DFT results

When substitutional Li on the Mg site in MgLa2Pd3As4 (P-4m2) (1 in 4) is calculated with HSE06 hybrid DFT, the density of electronic states g(E) within roughly 0.4 eV on either side of the Fermi level is 0.274 states/eV per atom.
When In5SbP2S3 (Pmm2) is calculated with HSE06 hybrid DFT, the computed E_g is 0.8 eV.
When a (100) slab of SrGaBi (Pnma) (12.5 Å film) is calculated with r2SCAN meta-GGA, the mean distance to the closest neighbouring atom is 2.958 angstrom, the separation of the film's two opposite outermost atomic planes is 11.92 angstrom and the smallest interatomic separation is 2.713 angstrom.
We ran HISS on a sheet of Sb6SeTe8 (C2/m) (2 layers) and found that its electron affinity (EA) is 4.2 eV.
We ran HSE06 hybrid DFT on substitutional Ge on the Al site in AgZn2AlO4 (I-42m) (1 in 4) (remark: doubtful: it includes the strain energy of another functional's geometry) and found that its energy of substitution is 3.9 eV.
In the lab, CdTe (P63mc) shows a band gap of 1.47 eV (film, UV-Vis absorption). We ran DD-r2SCANH on substitutional Sn on the Te site in wurtzite CdTe (1 in 18) (remark: doubtful) and found that its computed max. energy gap near E_F is 0.904 eV and its computed highest occupied to lowest unoccupied eigenvalue gap is 0.904 eV.
We ran DFT (PBEsol) on Ag2ZnSiS4 (C2) and found that its volume per atom is 20 Å³/atom.
When substitutional Cu on the Ti site in NiAs-type TiS (1 in 18) is calculated with r2SCAN meta-GGA, the density of electronic states g(E) within roughly 0.4 eV on either side of the Fermi level is 0.655 states/eV per atom.
As measured, undoped MgSiP2 (chalcopyrite, I-42d) has a band gap of 2.34 eV (UV-vis-NIR transmittance). We ran HSE06 hybrid DFT on substitutional Ge on the P site in chalcopyrite MgSiP2 (1 in 20) and found that its computed max. energy gap near E_F is 1.098 eV, its computed highest occupied to lowest unoccupied eigenvalue gap is 1.098 eV, its total magnetization of the cell is 1 μB and its largest local spin magnetic moment μ_spin is 0.291 μB.
When TaIrZn2 (I-4m2) is calculated with HSEsol, the computed smallest direct gap is 1.221 eV.
When a (11-20) slab of CaCuZnAl (R3m) (6.4 Å film) is calculated with PET-OMAD-S (machine-learned potential), the surface formation energy is 1.1 J/m2.
When the (001) surface of FeZn2 (Cmcm) (8.4 Å film) is calculated with r2SCAN meta-GGA, the total magnetic moment per atom is 0.9 Bohr magnetons per atom.
When the (100) surface of MoIr8 (I4/mmm) (8.1 Å film) is calculated with HSE06 hybrid DFT, the computed E_g is 0.0 eV.
When Y3Sc2Sb3 (P63/mcm) is calculated with PET-MAD-S 1.6 (machine-learned potential), the B_0 is 66 GPa.
We ran r2SCAN meta-GGA on Hf3ZrNi4Ge4 (Pm) and found that its E_f is -0.8 eV atom⁻¹.
We ran r2SCAN meta-GGA on Cu4Hg2Si2Te7S (P1) and found that its volume per atom is 27 Å³/atom.